Calculated properties

At the r2SCAN+rVV10 level, Ba₂ZnAsN (P2₁/m, #11) shows a pressure coefficient dω/dp of the highest optical phonon of 6.5 cm-1/GPa, a Grüneisen parameter of the highest-frequency mode of 0.57, a minimum of −∂ln ω_i/∂ln V over modes with ω_i ≥ 50 cm-1 of -0.3 and a K_0 of 48 GPa. At the r2SCAN + spin-orbit coupling level, holes in NdSeF (P4/nmm) shows a peak thermoelectric power factor per relaxation time at 300 K of 6.1 ×10¹⁰ W/(m K² s), a peak thermoelectric power factor per relaxation time at 600 K of 13 ×10¹⁰ W/(m K² s) and a peak thermoelectric power factor per relaxation time at 900 K of 23 ×10¹⁰ W/(m K² s). At the r2SCAN meta-GGA level, BiAlTeO6 (P312) (at 600 K) shows a cubic force at classical thermal amplitudes (% of harmonic) of 18, a percent 4-phonon contribution to τ⁻¹ of heat-carrying phonons of 11 and a coherence contribution to lattice thermal conductivity in percent of 12. At the r2SCAN+U and HSE06 level, Fe₂ScSnO₆ (P1, #1) shows a high-frequency relative permittivity of 4.59, a lattice contribution to the permittivity ε_latt of 11.2, a real part of the refractive index of 2.14, a n_max − n_min of 0.067, a below-bandgap Fresnel reflectance of 0.132 and an electronic dipole polarizability of 14.7 Å³ per formula unit. At the r2SCAN meta-GGA level, Zn₂SnSiAs₄ (I4̄, #82) shows an implicit (volume expansion) part of the temperature derivative of the energy gap at 300 K of -0.11 meV/K, a lattice expansion contribution to the zero-point renormalization of the band gap of -25 meV and a band gap shift at 300 K due to zero-point and thermal lattice expansion of -42 meV. At the HSE06 + spin-orbit coupling level, electrons in the conduction band of WMoSe₄ (P6̄m2, #187) shows a thermopower S with 1e+18 carriers/cm³ at 600 K of -678 μV K⁻¹, a thermopower S with 1e+19 carriers/cm³ at 600 K of -480 μV K⁻¹, a thermopower S with 1e+20 carriers/cm³ at 600 K of -288 μV K⁻¹ and a thermopower S with 1e+21 carriers/cm³ at 600 K of -121 μV K⁻¹. At the r2SCAN+rVV10 level, B2 barium selenide (evaluated at temperature T = 300 K) shows a phonon frequency below which 50% of the heat is carried of 44 cm⁻¹ and a phonon frequency below which 90% of the heat is carried of 99 cm⁻¹. According to r2SCAN + spin-orbit coupling, 3R-MoSeS (R3m) (remark: The undoped crystal's own electrons and holes change the coefficient by 10 μV/K or more up to 10¹⁸ per cm³ at 900 K, and the second set's often at heavier doping and lower temperature too. Those values hang on the gap, and on giving electrons and holes the same relaxation time. r2SCAN usually makes a gap too narrow. HSE06 gives these bands a gap of 1.33 eV) has a S (undoped, τ ∝ 1/DOS, 600 K) of 600 μV K⁻¹ and a S (undoped, τ ∝ 1/DOS, 900 K) of 448 μV K⁻¹. At the r2SCAN meta-GGA level, C-type scandium oxide shows a pressure coefficient dω/dp of the highest optical phonon of 4.7 cm-1/GPa, a Grüneisen parameter of the highest-frequency mode of 1.30, a minimum of −∂ln ω_i/∂ln V over modes with ω_i ≥ 50 cm-1 of -0.7 and a K_0 of 182 GPa. In the lab, it shows a bulk modulus of 198 GPa (single crystal, equation of state). According to r2SCAN+rVV10, Ba₅Sb₄ (Cmce, #64) has a mean force-constant self-term for Ba of 52 N/m and a mean force-constant self-term for Sb of 63 N/m. At the r2SCAN meta-GGA level, NaCl-type tin arsenide shows a Raman scattering efficiency S of the strongest mode of 0 ×10⁻⁹ per cm per sr and a total Raman scattering efficiency of 0 ×10⁻⁹ per cm per sr. At the r2SCAN meta-GGA level, Y₂CoGa₈ (P4/mmm, #123) shows a % change in a per 1% change in cell volume of 0.34 and a relative change in cell parameter c (%) for a relative volume change of 1% of 0.33. At the r2SCAN meta-GGA level, TaRhSn (F-43m) (remark: signs depend on the cell's orientation) shows an e14 component of the piezoelectric stress tensor of -0.69 C/m². At the r2SCAN meta-GGA level, MgGaON (Pca2₁, #29) (remark: signs depend on the cell's orientation) shows an ionic contribution to the clamped EO tensor element r33 of -1.36 pm/V, an ionic contribution to the clamped EO tensor element r13 of 0.82 pm/V, an ionic contribution to the clamped EO tensor element r23 of 0.72 pm/V, an ionic contribution to the clamped EO tensor element r51 of 0.58 pm/V and an ionic contribution to the clamped EO tensor element r42 of 0.53 pm/V. At the r2SCAN meta-GGA level, barium magnesium disilicate (P4̄2₁m, #113) shows a barium phonon band centre of 106 cm⁻¹, a magnesium phonon band centre of 349 cm⁻¹, a silicon phonon band centre of 583 cm⁻¹ and an oxygen phonon band centre of 467 cm⁻¹. At the r2SCAN meta-GGA level, YAlTe₃ (Ama2, #40) shows a refractive index n_a (E ∥ a) of 2.698, a refractive index for light polarized along the b axis of 2.316 and a refractive index for light polarized along the c axis of 2.708.